DFT results

Task: estimate the vdW-DF result for trigonal InAu3 in #164.
Answer: mean magnitude of the group velocity on the Fermi surface 9.977 10⁵ m/s

Task: estimate the PET-OMat-S (machine-learned potential) result for tetragonal Ni2SbBr in #115.
Answer: formation energy per atom 0.1 eV atom⁻¹

Q: What does MACE-MPA-0 (machine-learned potential) give for trigonal C5Si7 in #156?
A: The lowest zone-center optical phonon frequency (negative if imaginary) is 92.54 cm⁻¹.

Task: estimate the PW91 result for L12 Pt3Fe in Pm-3m (remark: without LO-TO splitting).
Answer: highest optical phonon frequency at Γ 173 cm⁻¹

Q: What does PBEsol give for FeIr3Ni3Ge in P4mm (remark: not the ground state)?
A: The mass density is 14.80 g cm⁻³, the mean NN distance is 2.527 Å, the lattice parameter along the a axis is 3.742 Å, the length of lattice vector c is 7.060 Å and the Ir-site bond length averaged over the 12 nearest neighbours is 2.626 Å.

Task: estimate the PET-MAD-S 1.6 (machine-learned potential) result for pre-perovskite TiPbO3 in #87 ((001)-plane biaxial strain: +1.5%).
Answer: strain energy Es 1.839 meV per atom and average of the two in-plane principal stresses (tension taken as positive) 1.293 GPa

Q: What does PET-OMat-S (machine-learned potential) give for tetragonal HfZrSr2O6 in #87 ((110)-plane biaxial strain: -3%)?
A: The strain energy Es is 30.18 meV per atom and the average of the two in-plane principal stresses (tension taken as positive) is -12.05 GPa.

Task: estimate the HSE06+D3(BJ) result for a freestanding sheet of As2Se3 (-2.4% uniaxial strain along the shortest lattice vector).
Answer: valence band maximum below the vacuum level 5.2 eV

Q: What does r²SCAN+rVV10 give for hexagonal Cr2SbTe in #187?
A: The magnetic moment per atom is 1.8 μB/atom.

Task: estimate the r²SCAN+rVV10 result for orthorhombic Pb2ScKS6 in #38.
Answer: computed E_gap 0.9 eV

Task: estimate the HSE06@PBE result for tetragonal SnZn4SiO8 in #82 ((110)-plane biaxial strain: -0.5%) (remark: doubtful: the step to a band edge, which was taken from another method's bands, may not hold here).
Answer: computed E_gap 3.6 eV

Task: estimate the PBEsol result for cubic Ni4N in #215 ((001)-plane biaxial strain: +2%).
Answer: atomic volume 10 Å^3/atom

Q: What does PBEsol give for Cd4AsPCl2 in Pm (Pm order with 62% unlike pairs)?
A: The mass density is 4.942 g cm⁻³ and the mean NN distance is 2.512 Å.

Task: estimate the optB88-vdW result for orthorhombic Ti3N2O3 in #63 (at 6 GPa).
Answer: computed E_gap 1.5 eV

Task: estimate the PET-OMat-S (machine-learned potential) result for tetragonal MoTaC2 in #123.
Answer: lowest zone-center optical phonon frequency (negative if imaginary) 71.43 cm⁻¹

Q: What does PBE give for TiSiC2 in P63mc (-0.8% biaxial strain in the (11-20) plane)?
A: The lattice parameter along the a axis is 3.178 Å, the length of lattice vector c is 10.64 Å, the mass density is 3.546 g cm⁻³, the mean NN distance is 1.929 Å, the minimum first-shell distance around Si is 1.901 Å and the distance from silicon to the furthest atom in its first coordination sphere is 1.930 Å.

Q: What does PBEsol give for tetragonal Fe2CdO4 in #141?
A: The polycrystalline shear modulus in the Voigt-Reuss-Hill approximation is 36.48 GPa, the Hill Young's modulus EH is 101.4 GPa, the largest local spin magnetic moment μ_spin is 3.653 μ_B, the Poisson's ratio from the Hill-averaged bulk and shear moduli is 0.389, the longitudinal sound speed in the polycrystalline material is 5.841 km/s and the shear sound speed (polycrystalline) is 2.486 km/s.

Task: estimate the HSE06 result for PbHfO2S in P4/mmm (at 12 GPa).
Answer: computed minimum direct energy gap 1.712 eV

Experimentally, AlYO3 (Pnma) has a bulk modulus of 192 GPa.
Task: estimate the SevenNet-l3i5 (machine-learned potential) result for trigonal AlYO3 in #156.
Answer: bulk modulus 84 GPa

Q: What does PBE give for Ti4Pt3NiSi8 in Pm?
A: The atomic volume is 15 Å^3/atom.

Q: What does LDA give for trigonal SnCuNi2 in #156 ((0001) plane strained biaxially by -4.5%, remaining dimensions unchanged)?
A: The DOS within ~0.4 eV of EF is 0.531 states/eV per atom.

Q: What does PBE give for Pd4PbSi in Pmmn (on the lattice of Pd4GeSi)?
A: The mean NN distance is 2.413 Å and the Pb-site bond length averaged over the 11 nearest neighbours is 2.811 Å.

Q: What does PBEsol give for monoclinic AgCo4 in #5 (under +2.25% shear between [100] and [010])?
A: The computed E_gap is 0.0 eV.

Q: What does vdW-DF-C09 give for CdCl2-type NiCl2 ((0001)-plane biaxial strain: -3%)?
A: The lowest zone-center optical phonon frequency (negative if imaginary) is 181.0 cm⁻¹.

Task: estimate the PBE result for SnGeSi2O8 in Cmm2.
Answer: lattice parameter along the a axis 6.205 Å, unit-cell parameter b 6.349 Å, length of lattice vector c 5.808 Å, mass density 5.450 g cm⁻³, mean NN distance 1.829 Å and minimum first-shell distance around Si 1.781 Å

Q: What does r²SCAN give for rhombohedral AuSbO2 in #166 (cell parameters taken from AuAlO2)?
A: The DOS within ~0.2 eV of EF is 0.409 states/eV per atom and the mean magnitude of the group velocity on the Fermi surface is 4.660 10⁵ m/s.

Task: estimate the BLYP result for tetragonal NiCoIrSi6 in #107.
Answer: atomic volume 15 Å^3/atom

Q: What does PBEsol give for trigonal In4P3As in #156 (remark: doubtful: the gap is so narrow that the bands may be inverted)?
A: The me* is 0.03 m_0.

In the lab, K (Im-3m) at ambient pressure shows a volume of 75.62 Å³/atom (diffraction).
Task: estimate the AM05 result for bcc K (at 2 GPa).
Answer: atomic volume 52 Å^3/atom

Q: What does PBEsol give for tetragonal BiNaTe2 in #123?
A: The atomic volume is 31 Å^3/atom.

Q: What does PBE+D4 give for MgZnO2 in R-3m?
A: The E − E(Cmmm, form 1) is 1.140 meV per atom.

Q: What does MACE-MPA-0 (machine-learned potential) give for tetragonal Ni2YB2C in #139 ((110) plane strained biaxially by +3%, remaining dimensions unchanged)?
A: The strain energy Es is 23.66 meV per atom and the average of the two in-plane principal stresses (tension taken as positive) is 10.64 GPa.